{"formula": "2H-VS2", "sg": "P63/mmc", "xc": "DFT (LDA)", "density of states within about 0.2 eV of the Fermi level [states/eV per atom]": 1.032, "largest spin moment on one atom [μB]": 0.000, "spin polarisation near the Fermi level [%]": -7.21}
{"formula": "Pt9CdIn2", "sg": "P-3m1", "xc": "MS-PBEl", "energy of formation [eV per atom]": -0.30}
{"formula": "Mg3ZnO4", "sg": "Cmmm", "case": "+2% biaxial strain in the (001) plane", "xc": "DFT-PBEsol", "remark": "without LO-TO splitting", "top optical phonon [cm⁻¹]": 536}
{"formula": "MnO", "sg": "Cmc2_1", "xc": "B3PW91", "remark": "doubtful", "computed band gap [eV]": 2.28, "experimental value": "MnO (Fm-3m): band gap = 3.6 eV"}
{"formula": "Zr2ZnIn", "sg": "I4/mmm", "xc": "DFT (LDA)", "density of states within about 0.2 eV of the Fermi level [states/eV per atom]": 0.732, "mean Fermi velocity [10⁵ m/s]": 4.419}
{"formula": "Hf2VPd2", "sg": "I4/mmm", "xc": "DFT-HSE06", "density of states within about 0.4 eV of the Fermi level [states/eV per atom]": 0.346, "spin polarisation near the Fermi level [%]": -9.85, "largest spin moment on one atom [μB]": 2.494}
{"formula": "AlInS3", "sg": "Cc", "xc": "DFT-PBEsol", "volume [Å³ per atom]": 26.6}
{"formula": "BaSrHf2O6", "sg": "R3", "case": "at 2.5 GPa", "xc": "HSE06+BSE", "refractive index at 589 nm with excitons": 2.038}
{"formula": "FeCo2Ga", "sg": "Fm-3m", "xc": "SOGGA", "lowest optical phonon at the zone centre (negative if imaginary) [cm⁻¹]": 225.5}
{"formula": "wurtzite ZnS", "case": "(10-10) in-plane biaxial strain of +2%", "xc": "PET-OMAD-S (machine-learned potential)", "energy relative to the unstrained cell [meV/atom]": 6.482, "mean in-plane stress, positive in tension [GPa]": 2.655}
{"formula": "OsGe", "sg": "P213", "case": "on the lattice of OsSi", "xc": "DFT-r2SCAN", "computed band gap [eV]": 0.45}
{"formula": "NaBa2CsCl6", "sg": "R3", "xc": "PET-MAD-S 1.6+D3(BJ) (machine-learned potential)", "volume [Å³ per atom]": 35.8}
{"formula": "TiGeTe", "sg": "P4/nmm", "case": "in the HfGeTe lattice", "xc": "DFT (LDA)", "density of states within about 0.2 eV of the Fermi level [states/eV per atom]": 0.437}
{"formula": "PoSe2", "sg": "C2/m", "xc": "HSE06+D3", "remark": "doubtful: the cell's symmetry or starting geometry may have kept it from a lower structure", "computed band gap [eV]": 1.19}
{"formula": "MnMg3Se4", "sg": "P-42m", "xc": "DFT-PBEsol", "mean electron mass [electron masses]": 0.47}
{"formula": "MgHg3SeTe3", "sg": "R3m", "case": "in the CdHg3SeTe3 lattice", "xc": "B3PW91", "computed band gap [eV]": 0.94}